DFT results

crystal & space group & system & functional & remark & result & lab value \\
\hline
rhombohedral GaIn$_2$ScO$_6$ & R3, rhombohedral & +3% (10$\bar{1}$0) biaxial strain, out-of-plane dimension fixed & DFT (PBEsol) & doubtful & E$_{strain}$ 22.48 meV per atom & - \\
monoclinic Ir$_2$Pt$_2$GeSi$_3$ & Pm, monoclinic & - & DFT (PBE) & - & average volume per atom 15 Å3/atom & - \\
cubic AlCoMnNb & F$\bar{4}$3m, cubic & - & rSCAN & - & average volume per atom 13 Å3/atom & - \\
monoclinic Al$_3$ScN$_4$ & Cm, monoclinic & - & DFT (LDA) & - & average volume per atom 11 Å3/atom & - \\
trigonal CrZrN$_2$ & P$\bar{3}$m1, trigonal & - & DFT (PBEsol) & not the ground state & density of states N(E) averaged over approximately E$_F$ ± 0.2 eV 0.367 states/eV per atom; average v$_F$ 2.921 10⁵ m/s; near-E$_F$ spin polarization 46.71 %; G$_H$ 149.6 GPa; Young's modulus (Voigt–Reuss–Hill average) 371.1 GPa; elastic constant C$_{11}$ 379.5 GPa & - \\
Bi$_2$FeAlO$_6$ & #148 & under biaxial strain of +2% in the (0001) plane, other dimensions fixed & DFT (PBE) & doubtful & hole conductivity effective mass (directional harmonic mean) 2.068 mₑ & - \\
Al4PSbAs2 & I-4 & +2.4% biaxial strain in the (110) plane, other dimensions held & DFT (PBEsol) & - & hole conductivity effective mass (directional harmonic mean) 0.218 mₑ; E$_{strain}$ 13.43 meV per atom; average in-plane stress (tensile positive) 3.654 GPa & - \\
Sr2HfSnO6 & P4/m & - & MACE-MPA-0 (machine-learned potential) & - & elastic constant C$_{44}$ 87.95 GPa; Poisson's ratio (Hill) 0.243; polycrystalline longitudinal elastic wave velocity v$_l$ 6.220 km/s; aggregate shear-wave velocity V$_S$ 3.622 km/s; θ$_D$ from the mean sound velocity 498.6 K & - \\
Ag2Cd & I4/mmm & -0.75% biaxial strain in the (001) plane & PET-OMAD-S (machine-learned potential) & - & E$_{strain}$ 0.175 meV per atom; average in-plane stress (tensile positive) -0.198 GPa & - \\
orthorhombic Ga$_3$PAsSb & Imm2, orthorhombic & in the unit cell of In$_3$PAsSb & DFT (PBE) & - & mean NN distance 2.684 Å; mean distance d$_{avg}$ of the 4 nearest atoms from the Ga site 2.713 Å & - \\
Cs$_3$ZnCl$_5$ & #140 & under uniaxial strain of +1.5% in the [110] direction & MACE-MPA-0+D3(BJ) (machine-learned potential) & - & E$_{strain}$ 0.348 meV per atom; stress along the uniaxial loading direction (positive for tension) 0.211 GPa & - \\
NiCu3 & Pmm2 & - & vdW-DF & - & density of states N(E) averaged over approximately E$_F$ ± 0.2 eV 0.514 states/eV per atom & - \\
rhombohedral RuYSr$_2$O$_6$ & R$\bar{3}$, rhombohedral & - & DFT (LDA) & - & max. atomic spin moment m$_s$ 1.462 μB & RuYSr2O6 (P21/c): ordered moment = 1.96 μB (powder, for Ru, neutron diffraction) \\
orthorhombic In$_5$P$_2$As$_2$Sb & Imm2, orthorhombic & (001) biaxial strain, ε = -3% & DFT (LDA) & - & calculated bandgap energy 0.0 eV & - \\
monoclinic NbTaYLaO$_8$ & P2, monoclinic & +1.5% (001) biaxial strain, out-of-plane dimension fixed & HSE06@PBE & - & calculated lowest direct bandgap 5.692 eV & - \\
orthorhombic NbTaN$_2$ & Imm2, orthorhombic & - & optB88-vdW & - & density of states N(E) averaged over approximately E$_F$ ± 0.2 eV 0.076 states/eV per atom & - \\